Simulation summary

Hf2VSe6 (space group C2/m) was studied in r²SCAN+D3(BJ) (remark: doubtful: it includes the strain energy of another functional's geometry), where its formation energy equals -1.27 eV per atom.
Within r²SCAN+SOC, HfTi2Zn2Al2 (space group Cm) (Cm site ordering, fraction of unlike pairs = 70%) (remark: doubtful: it includes the strain energy of another functional's geometry) is found to have a formation energy of -0.35 eV per atom.
MnCo3 (space group P4/mmm) was studied in RPA@PBEsol (remark: doubtful: it includes the strain energy of another functional's geometry), where its formation energy equals 0.02 eV per atom.
Within DFT (LDA), In4Ga3As6Sb (space group R3m) (remark: doubtful: it includes the strain energy of another functional's geometry) is found to have a formation energy of -0.21 eV per atom.
Ti3AsO2 (space group P-3m1) was studied in DFT (r2SCAN), where its formation energy equals -1.85 eV per atom.
Within SevenNet-0 (machine-learned potential), theta-Ni2Si is found to have a formation energy of -0.51 eV per atom. As measured, Ni2Si (Pnma) has a formation enthalpy of -141 kJ/mol (thermochemical value of Oelsen and Samson-Himmelstjerna).
Pd3AgSn2Sb6 (space group R-3) was studied in AM05 (remark: doubtful: it includes the strain energy of another functional's geometry), where its formation energy equals -0.22 eV per atom.
Rb2SnCl4 (space group C2/m) was studied in BEEF-vdW, where its formation energy equals -1.73 eV per atom.
Within BLYP, HfCo7 (space group P-6m2) (remark: doubtful: it includes the strain energy of another functional's geometry) is found to have a formation energy of 0.01 eV per atom.
Within RPA@r²SCAN, Rh2In2Sn (space group P-3m1) is found to have a formation energy of -0.47 eV per atom.
Within DFT (r2SCAN), Y2FeO4 (space group I4/mmm) (remark: doubtful) is found to have a formation energy of -2.90 eV per atom.
Within DFT-PBEsol, L21 CrNi2Al is found to have a formation energy of -0.24 eV per atom.